First-principles data

## rhombohedral RuNiSi4 (space group R-3m), at 5 GPa
PET-OMat-S (machine-learned potential) results
cell volume per atom: 13.9 A^3/atom

## tetradymite-type Sb2SeTe2, (0001)-plane biaxial strain: -1.6%
vdW-DF-C09 results
remark: without LO-TO splitting
maximum zone-center phonon frequency (no LO-TO splitting): 189 1/cm
measured: unstrained Sb2SeTe2 (rhombohedral tetradymite-type, R-3m): highest zone-centre phonon = 168 cm⁻¹ (300 K, polarised micro-Raman)

## rock-salt potassium fluoride
PBE+D3(BJ) results
cell volume per atom: 19.1 A^3/atom
measured: volume = 19.11 Å³/atom (diffraction)

## tetragonal ordered In0.2Sc0.8N (space group I4/m)
PET-MAD-S 1.6 (machine-learned potential) results
C44: 155.7 GPa

## Li2F (space group P-3m1), -0.8% uniaxial strain along [11-20]
GGA-PBEsol results
mean transverse strain ε_trans: 0.128 %

## PtNi5 (space group P2/m), +0.75% uniaxial strain along [010]
GGA-PBE results
longest center-to-vertex distance in the Ni coordination polyhedron: 2.625 Å
mean transverse strain ε_trans: -0.244 %

## IrCoGeSi (space group P21), +0.75% uniaxial strain along [100]
GGA-PBE results
energy relative to the unstrained structure: 0.268 meV atom⁻¹
uniaxial stress (tension positive): 0.845 GPa

## cubic ErAuAl (space group F-43m)
r²SCAN results
N(E) within ~0.2 eV of EF: 1.242 states/eV per atom
average vF: 2.291 10⁵ m/s
spin polarization near the Fermi level: -26.63 %
maximum site-projected spin moment: 2.903 μB

## YPt2InP (space group P4/nmm)
PET-OMAD-S (machine-learned potential) results
cell volume per atom: 19.1 A^3/atom

## monoclinic Ag3PbP7 (space group P21/m)
PBE+D3(BJ) results
remark: doubtful: it includes the strain energy of another functional's geometry
formation enthalpy: -0.01 eV/atom

## tetragonal ordered Si0.5Ge0.25Sn0.25 (space group P-4m2), (001)-plane biaxial strain: +2.4%
GFN1-xTB (tight binding) results
energy relative to the unstrained structure: 7.773 meV atom⁻¹
avg. in-plane stress (+ = tension): 2.044 GPa

## rhombohedral Cr2AlVSe6 (space group R3)
GGA-PBE results
maximum site-projected spin moment: 3.360 μB

## rhombohedral Mn2Fe4CdPb (space group R-3m)
GGA-PBE results
net magnetic moment μ: 1.85 μB per atom

## hexagonal NbCrN2 (space group P-6m2)
PET-OMat-S (machine-learned potential) results
C44: 145.0 GPa
Poisson's ratio νH in the Hill approximation: 0.241
longitudinal acoustic velocity (polycrystalline average): 8.100 km/s
S-wave velocity of the polycrystalline material: 4.733 km/s
Debye temperature from elastic constants: 731.9 K

## trigonal Ag5Pb2O6 (space group P-31m), under uniaxial strain of -1.2% in the [0001] direction
GGA-PBE results
mean transverse strain ε_trans: 0.481 %

## trigonal WMoS3Te (space group P3m1)
r2SCAN+rVV10 results
remark: doubtful: it includes the strain energy of another functional's geometry
formation enthalpy: -0.76 eV/atom